DFT results

PdH [Fm-3m] by vdW-DF2 → average volume per atom 9.8 Å^3/atom [measured: volume 8.52 Å³/atom (diffraction)]
vaesite (NiS2) by LAK → average volume per atom 16.6 Å^3/atom [measured: volume 15.32 Å³/atom (295 K, diffraction)]
Na2ZnGe2S6 [Cc] by PBEsol → average volume per atom 22.9 Å^3/atom [measured: volume 22.68 Å³/atom (293 K, diffraction)]
gray tin (Sn) by r²SCAN0 → average volume per atom 34.4 Å^3/atom [measured: volume 34.19 Å³/atom (diffraction)]
Mg3(BO3)2 [Pnnm] by r²SCANh → average volume per atom 9.2 Å^3/atom [measured: volume 9.29 Å³/atom (diffraction)]
CoP2 [P21/c] by r²SCAN-L → average volume per atom 13.2 Å^3/atom
NaSc(SeO3)2 [Pnma] by MS2 → average volume per atom 14.4 Å^3/atom [measured: volume 14.24 Å³/atom (298 K, diffraction)]
IrSi3 [P63mc] by AM05 → average volume per atom 15.1 Å^3/atom [measured: volume 13.57 Å³/atom (diffraction)]
L21 Pd2TiIn by PBE0 → average volume per atom 16.6 Å^3/atom
perovskite SmScO3 by PBE → average volume per atom 12.9 Å^3/atom [measured: volume 12.70 Å³/atom (diffraction)]
K2FeGe3Se8 [P21] by LAK → average volume per atom 30.4 Å^3/atom [measured: volume 28.22 Å³/atom (153 K, diffraction)]
beta-ThSi2 by PBE → average volume per atom 20.5 Å^3/atom [measured: volume 19.35 Å³/atom (diffraction)]
alpha-Bi2O3 [P21/c] by SCAN → average volume per atom 16.5 Å^3/atom [measured: volume 16.47 Å³/atom (diffraction)]
TlSe-type TlInSe2 by HSE06 → average volume per atom 29.1 Å^3/atom [measured: volume 27.90 Å³/atom (diffraction)]
Cd4P2I3 [Pbca] by r²SCAN+D3 → average volume per atom 28.8 Å^3/atom [measured: volume 28.83 Å³/atom (diffraction)]
wakefieldite (YVO4) by HSE06+D3 → average volume per atom 13.0 Å^3/atom [measured: volume 13.28 Å³/atom (diffraction)]
AlBr3 [P21/c] by r²SCAN+D4 → average volume per atom 33.2 Å^3/atom [measured: volume 33.86 Å³/atom (diffraction)]
Cs3Cu2I5 [Pnma] by PBE → average volume per atom 45.9 Å^3/atom [measured: volume 42.61 Å³/atom (diffraction)]
brownmillerite Sr2Co2O5 [Ima2] by HSE06+D3 → average volume per atom 12.9 Å^3/atom [measured: volume 13.36 Å³/atom (diffraction)]
α-Bi2Mo3O12 by HSE06+D3 (remark: D3 may have made this false) → average volume per atom 13.8 Å^3/atom [measured: volume 14.13 Å³/atom (296 K, diffraction)]
LiN3 [C2/m] by r²SCAN, at 300 K with vibrations → average volume per atom 11.3 Å^3/atom
PbVO3Cl [Pnma] by revTPSS → average volume per atom 15.9 Å^3/atom
defect chalcopyrite CdGa2S4 [I-4] by rVV10 → average volume per atom 23.2 Å^3/atom [measured: volume 22.37 Å³/atom (diffraction)]
LuIr2 [Fd-3m] by OFR2 → average volume per atom 17.1 Å^3/atom [measured: volume 17.25 Å³/atom (diffraction)]
YAg2 [I4/mmm] by revTPSS → average volume per atom 20.7 Å^3/atom
C15 ZrV2 by HSE06+D3 → average volume per atom 16.4 Å^3/atom [measured: volume 17.23 Å³/atom (diffraction)]
FeB-type ZrSi by optB86b-vdW → average volume per atom 17.6 Å^3/atom [measured: volume 17.41 Å³/atom (diffraction)]
chalcopyrite CdSiAs2 [I-42d] by rev-vdW-DF2 → average volume per atom 24.2 Å^3/atom
δ-YH2 by vdW-DF-cx → average volume per atom 11.4 Å^3/atom [measured: volume 12.02 Å³/atom (diffraction)]
δ-AuSn [P63/mmc] by r²SCAN+D3 → average volume per atom 22.6 Å^3/atom [measured: volume 22.35 Å³/atom (diffraction)]
cotunnite-type PbBr2 [Pnma] by vdW-DF3-opt2 → average volume per atom 30.2 Å^3/atom [measured: volume 30.32 Å³/atom (diffraction)]
HgIn2Te4 [I-42m] by revPBE → average volume per atom 38.8 Å^3/atom [measured: HgIn2Te4 (I-4): volume 33.81 Å³/atom (diffraction)]